Within optB88-vdW, a sheet of alpha-GeSe (space group Pnma) (3 layers) is found to have an electron affinity χ of 3.82 eV. In the lab, GeSe (Pnma) shows an electron affinity of 4.27 eV (ionisation energy less the band gap).